Computed values

| Crystal | Symmetry | System | Functional | Result | lab value |
|---|---|---|---|---|---|
| BN (boron nitride) | Fmm2, orthorhombic | (010) biaxial strain, ε = +1.5% | rev-vdW-DF2 | lattice parameter a 2.550 Å; lattice constant b 6.565 Å; cell parameter along the c axis 4.410 Å; density ρ 2.233 g/cc; nearest-neighbor distance averaged over all atoms 1.471 Å; min. N–1NN distance 1.471 Å | unstrained BN (cubic (β), F-43m): density = 3480 kg/m³ |
| CoAsP | P21, monoclinic | (001) biaxial strain, ε = -1.2% | PBE | lattice parameter a 5.682 Å; lattice constant b 5.667 Å; cell parameter along the c axis 5.825 Å; density ρ 6.418 g/cc; nearest-neighbor distance averaged over all atoms 2.258 Å; min. P–1NN distance 2.229 Å | - |
| PrCoAl4 | Pmma, orthorhombic | - | PBE | lattice parameter a 7.702 Å; lattice constant b 4.039 Å; cell parameter along the c axis 6.923 Å | - |
| BaSrTiSnO6 | Pmmm, orthorhombic | (100) biaxial strain, ε = +2.4% | LDA | lattice parameter a 3.939 Å; lattice constant b 5.755 Å; cell parameter along the c axis 5.779 Å; density ρ 6.179 g/cc; nearest-neighbor distance averaged over all atoms 2.149 Å; min. Sr–1NN distance 2.809 Å | - |
| Cd3HgSTe3 | Pm | +1% biaxial strain in the (100) plane | PBEsol | lattice parameter a 7.262 Å; lattice constant b 4.511 Å; cell parameter along the c axis 7.806 Å; density ρ 6.186 g/cc; nearest-neighbor distance averaged over all atoms 2.673 Å; min. S–1NN distance 2.525 Å | - |
| wurtzite indium phosphide | - | - | PBEsol | lattice parameter a 4.148 Å; cell parameter along the c axis 6.810 Å; density ρ 4.771 g/cc; nearest-neighbor distance averaged over all atoms 2.543 Å | InP (F-43m): density = 4.79 g/cm³ (theoretical density); InP (P63mc): a = 4.142, c = 6.801 Å (nanostructure, X-ray diffraction) |
| Pt2GeSi | Pmc21, orthorhombic | ε_[100] = +0.8%, uniaxial | PBEsol | lattice parameter a 3.682 Å; lattice constant b 6.010 Å; cell parameter along the c axis 5.646 Å; density ρ 13.05 g/cc; nearest-neighbor distance averaged over all atoms 2.440 Å; min. Pt–1NN distance 2.402 Å | - |
| WMoS2Se2 | P-6m2, hexagonal | (0001) biaxial strain, ε = +1% | PBE+D3(BJ) | lattice parameter a 3.246 Å; cell parameter along the c axis 12.38 Å; density ρ 7.380 g/cc; nearest-neighbor distance averaged over all atoms 2.475 Å; min. Se–1NN distance 2.528 Å; longest center-to-vertex distance in the Se coordination polyhedron 2.528 Å | - |